Formula & Symmetry & Case & Functional & Remark & Result & experiment \\
\hline
PtPdGeSi & #6 & neutral vacancy on the Ge sublattice (V$_{Ge}$) (next to 4 Pd, 2 Pt and 2 Si), 32-atom supercell, elemental reference states & GGA-PBE & doubtful: it includes the strain energy of another functional's geometry & E$_{form}$ 0.42 eV & - \\
chalcopyrite-type zinc silicon phosphide(110) surface & - & 7.6 Å thick film & r2SCAN meta-GGA & - & surface energy per unit area 0.97 J m⁻² & - \\
CuIn$_2$S$_4$ & #227 & - & GGA-PBEsol & - & formation enthalpy -0.45 eV per atom & - \\
ordered Sc$_{0.5}$In$_{0.5}$ZrN$_2$ & #160 & Cd replacing In (Cd$_{In}$), substituted fraction x = 1/4 & r2SCAN meta-GGA & - & unit-cell edge length a 3.254 Å; lattice parameter c 31.82 Å; mean distance between the dopant and its 6 nearest neighbours 2.406 Å; per-atom volume change ΔV/V$_0$ 0.418 % & - \\
Si$_3$C$_2$ & #166 & B replacing C (B$_{C}$) (site 2 of 2), substituted fraction x = 1/16 & GGA-PBE & - & ΔE$_{sub}$ 0.37 eV & - \\
CoWP & Pnma & (010) surface, 5.6 Å film & GGA-PBE & - & mean density of states in a window of roughly ±0.2 eV centred on E$_F$ 0.947 states/eV per atom & - \\
ordered AlP$_{0.4}$As$_{0.6}$(100) surface & #119 & 5.9 Å thick film & HSE06 hybrid DFT & - & computed E$_g$ (direct) 1.139 eV & - \\
HfRhSi & #189 & - & GGA-PBE & - & formation enthalpy -1.04 eV per atom & - \\
AgCu$_2$Sn(100) surface & #31 & 4.4 Å thick film & r2SCAN meta-GGA & doubtful & mean density of states in a window of roughly ±0.2 eV centred on E$_F$ 0.374 states/eV per atom & - \\
ordered Mg$_{0.25}$Cd$_{0.5}$Zn$_{0.25}$Te(010) surface & #8 & 6.9 Å thick film & PET-OMat-S (machine-learned potential) & - & surface energy per unit area 0.24 J m⁻² & - \\
alpha-molybdenum digermanide(001) surface & - & 4.3 Å thick film & DFT-LDA & - & work function φ 4.08 eV & - \\
BiSbSeTe2 & P21/m & sheet, 1 layer & r2SCAN+D3(BJ) & - & formation enthalpy -0.21 eV per atom & - \\
Hf$_2$Zr$_2$C$_3$N & #166 & neutral N interstitial (N$_{i}$), 32-atom supercell & GGA-PBE & - & mean density of states in a window of roughly ±0.4 eV centred on E$_F$ 0.162 states/eV per atom & - \\
tetragonal PbTiO3 & P4mm & - & GGA-PBEsol & - & volume per atom 12.6 Å^3/atom & volume = 12.62 Å³/atom (298 K, diffraction) \\
PdSe2 & Pa-3 & (001) surface, 9.3 Å film & DFT-LDA & doubtful & mean density of states in a window of roughly ±0.2 eV centred on E$_F$ 0.459 states/eV per atom & - \\
MgPbI$_4$ & #164 & neutral vacancy on the Pb sublattice (V$_{Pb}$), 24-atom supercell & PBE+D3(BJ) & doubtful & net spin magnetisation per cell 0.107 Bohr magnetons; highest spin magnetic moment among all atomic sites 0.008 Bohr magnetons & - \\
MgGa$_3$ & #194 & - & r2SCAN meta-GGA & - & unit-cell edge length a 5.900 Å; lattice parameter c 4.746 Å & - \\
Ga3Al3AsSb5 & P1 & neutral Al vacancy (site 3 of 3), 24-atom cell & DFT-LDA & - & average outward relaxation of the first-neighbor shell around the defect -0.332 Å; largest displacement of a host atom 0.401 Å & - \\
LaYTa$_2$O$_8$ & #3 & - & GGA-PBEsol & - & volume per atom 12.8 Å^3/atom & - \\
Mg$_3$Cu$_5$(010) surface & #38 & 12.0 Å thick film & EAM (force field) & - & surface energy per unit area 1.27 J m⁻² & - \\
NaSnSb & #186 & Si replacing Sb (Si$_{Sb}$), substituted fraction x = 1/8 & GGA-PBEsol & doubtful & ΔE$_{sub}$ 0.74 eV & - \\
NbWV2O8 & Cmm2 & neutral Nb-on-V antisite (site 2 of 2), 24-atom cell & GGA-PBE & - & mean density of states in a window of roughly ±0.4 eV centred on E$_F$ 0.382 states/eV per atom; spin polarization near the Fermi level 20.88 %; net spin magnetisation per cell 4.74 Bohr magnetons; highest spin magnetic moment among all atomic sites 1.695 Bohr magnetons & - \\
PdIrGe & #6 & - & PET-OMat-S (machine-learned potential) & - & formation enthalpy -0.25 eV per atom & - \\
ordered In$_{0.75}$Ga$_{0.25}$N & #156 & S replacing N (S$_{N}$) (site 4 of 4), substituted fraction x = 1/16 & PBE+D3 & doubtful: it includes the strain energy of another functional's geometry & ΔE$_{sub}$ 0.09 eV & - \\